Within SevenNet-0 (machine-learned potential), La3ZnN in P4/mmm is found to have a V/N of 25.2 Å³ per atom.
cubic BaFeO₃ (uniaxial strain ∥ [111]: -2.4%) was studied in optPBE-vdW, where its V/N equals 12.2 Å³ per atom. Experiment gives unstrained BaFeO3 (R3m) a volume of 13.08 Å³/atom (293 K, diffraction).
Within vdW-DF2, spinel Ni₂GeO₄ (uniaxial strain ∥ [110]: -3%) is found to have a total magnetic moment per atom of 0.57 μ_B/atom.
Within rev-vdW-DF2, C2 F4 in #14 (at p = 2 GPa) is found to have a CBM effective mass of 2.03 m0.
C8H8BrNSe2 in P21 (at 2 GPa) was studied in rVV10 (remark: doubtful), where its directional harmonic mean hole mass ⟨1/m_h*⟩⁻¹ equals 2.248 m0.
beta-GaSe in P63/mmc (+2% uniaxial strain along [11-20], other dimensions held) was studied in r2SCAN+D3(BJ), where its E_strain equals 2.882 meV/atom and its uniaxial stress (tension positive) equals 1.955 GPa.
Within r2SCAN meta-GGA, Hf1 O8 Sn3 in #3 (at p = 6 GPa) (remark: doubtful) is found to have a directional harmonic mean hole mass ⟨1/m_h*⟩⁻¹ of 2.366 m0.
Br5 K2 Li3 in #12 was studied in r2SCAN meta-GGA, where its theoretical VBM–CBM gap equals 5.30 eV.
Within MACE-MPA-0 (machine-learned potential), Nb1 Pt3 in #139 is found to have an E_f of -0.66 eV/atom.
Within DFT-LDA, Au4 Hf1 Zn1 in #12 is found to have a near-Fermi-level density of states (DOS, window half-width ≈ 0.2 eV) of 0.307 states/eV per atom.
Within r2SCAN-L, Ga3 Zn1 in #65 is found to have a near-Fermi-level density of states (DOS, window half-width ≈ 0.2 eV) of 0.325 states/eV per atom and an average electron speed at the Fermi level of 12.73 10⁵ m/s.
Al1 Ga1 La4 Os4 in #5 was studied in WC (remark: doubtful: it includes the strain energy of another functional's geometry), where its E_f equals -0.22 eV/atom.
Within HISS, CrAlF6 in Fm-3m is found to have a total magnetic moment per atom of 0.38 μ_B/atom.
GeH3Cl in Cmc21 was studied in rVV10, where its CBM effective mass equals 0.50 m0.
Si3 Sn4 in #160 was studied in rev-vdW-DF2 (remark: doubtful: it includes the strain energy of another functional's geometry), where its E_f equals 0.17 eV/atom.
Ag14 Co1 Ni1 in #65 was studied in PET-OMat-S (machine-learned potential), where its V/N equals 17.0 Å³ per atom.
Within MACE-MPA-0 (machine-learned potential), TaNb3Co8Al4 in Pm-3m is found to have a lowest optical-branch frequency at the BZ center (negative for an imaginary mode) of 71.86 cm^-1.
Within r2SCAN meta-GGA, C12H14N4O6Zn in P-1 (remark: doubtful) is found to have a directional harmonic mean hole mass ⟨1/m_h*⟩⁻¹ of 2.805 m0.
Within r2SCAN meta-GGA, Ge4 Ni4 Pt3 in #156 (uniaxial strain ∥ [0001]: +2.4%) is found to have a V/N of 14.3 Å³ per atom.
Within DFT (PBEsol), Mn3TeO8 in P2 is found to have a total magnetic moment per atom of 0.75 μ_B/atom.
Within SCAN, B1 Ni4 Y1 in #191 (biaxially strained by +0.5% in the (0001) plane) is found to have a near-Fermi-level density of states (DOS, window half-width ≈ 0.4 eV) of 0.581 states/eV per atom.
Within revTPSS, Al6 Ta1 Ti1 in #12 (remark: doubtful: it includes the strain energy of another functional's geometry) is found to have an E_f of -0.37 eV/atom.
Within r2SCAN meta-GGA, Mg4Rh2IrAu in R-3m is found to have a near-Fermi-level density of states (DOS, window half-width ≈ 0.2 eV) of 0.362 states/eV per atom.
Within SCAN0, Cd2 Mg1 S6 Zn3 in #156 (biaxially strained by +1% in the (11-20) plane) is found to have a theoretical direct band gap of 3.368 eV.